Crystal; Space group; System; Method; Remark; Result; observed
Al3AsSb2; P3m1; -; DFT-PBEsol; -; bulk modulus B 58 GPa; -
BN; F-43m; under biaxial strain of -1% in the (001) plane; PBE0; -; calculated Eg^dir 11.23 eV; BN (hexagonal (layered), P63/mmc): smallest direct gap 6.42 eV (film, 300 K, photocurrent excitation spectroscopy)
Ge2STe; Cm; under biaxial strain of +1% in the (001) plane; SevenNet-0 (machine-learned potential); -; volume 26.4 Å3/atom; -
Mg6FeNiO8; Fm-3m; -; DFT-PBE; not the ground state; largest local magnetic moment (spin contribution) 3.417 μ_B; -
InGa5N4As2; Cm; +1.5% uniaxial strain along [010]; DFT-PBEsol; -; "lattice constant a 12.96 Å; b 3.549 Å; unit-cell parameter c 8.318 Å; mass per unit volume 6.042 g/cc; average nearest-neighbor distance 2.058 Å; shortest Ga nearest-neighbour distance 1.932 Å"; -
anatase HfO2; I41/amd; -; optB88-vdW; -; volume 13.9 Å3/atom; HfO2 (P21/c): volume 11.53 Å³/atom (diffraction)
Pb7S4Se3; R-3m; R-3m order with 14% unlike pairs; PET-OMat-S (machine-learned potential); -; energy measured from that of the R-3m ordering with an unlike-pair fraction of 29% -0.408 meV atom⁻¹; -
ZrPCl; P3m1; under biaxial strain of -0.8% in the (0001) plane; DFT (LDA); -; volume 21.7 Å3/atom; -
V2HfCN2; I4/mmm; -; DFT-PBE; -; calculated band gap 0.00 eV; -
YNb; R-3m; -; DFT-PBE; -; enthalpy of formation 0.49 eV atom⁻¹; -
HfZr3O8; Pmm2; +3% biaxial strain in the (010) plane, other dimensions held; DFT-PBE; -; "average nearest-neighbor distance 2.074 Å; shortest O nearest-neighbour distance 2.062 Å; d_max from O to its first coordination shell 2.098 Å"; -
CaSc2Si2O8; P-3c1; -; DFT-HSE06; -; calculated Eg^dir 6.339 eV; -
K2ZrMoO6; P4/mmm; at 6 GPa; DFT-PBE; -; volume 13.1 Å3/atom; -
Ruddlesden-Popper Sr2TiO4; -; -; DFT-r2SCAN; without LO-TO splitting; top zone-centre optical mode 564 cm-1; highest zone-centre phonon 578 cm⁻¹ (powder, Raman)
Fe2CoPt; P4mm; -; DFT-PBEsol; -; enthalpy of formation -0.09 eV atom⁻¹; -
LaLuAl2O6; P-3m1; at 12 GPa; DFT-r2SCAN; -; average electron effective mass 0.41 mₑ; -
HfZrGe2O8; I-4; under biaxial strain of -1% in the (001) plane; DFT-PBE; -; "strain energy Es 3.405 meV atom⁻¹; mean in-plane normal stress in the tension-positive convention -4.735 GPa"; -
Pb2HfZrO6; P4/mmm; -; DFT-r2SCAN; doubtful; average electron effective mass 0.28 mₑ; -
MgZn2Te3; P3m1; -; PBE+D3; -; calculated Eg^dir 1.447 eV; -
orthorhombic ZnGeN2; -; under biaxial strain of -1.5% in the (001) plane; DFT-PBE; -; average electron effective mass 0.19 mₑ; -
Mg3Hg3Zn2Se8; Cmm2; -; PET-OMat-S (machine-learned potential); -; enthalpy of formation -0.71 eV atom⁻¹; -
CuPt-ordered GaAlAs2; -; +1.5% [0001] uniaxial strain, lateral dimensions fixed; GFN1-xTB (tight binding); -; min. optical phonon freq. at Γ (imag. as negative) 46.51 cm-1; -
SnGeSi6; Amm2; -0.8% uniaxial strain parallel to [010]; DFT-PBE; -; volume 22.4 Å3/atom; -
BaCaVO4; I4mm; under biaxial strain of +3% in the (100) plane; DFT-PBEsol; -; volume 13.8 Å3/atom; -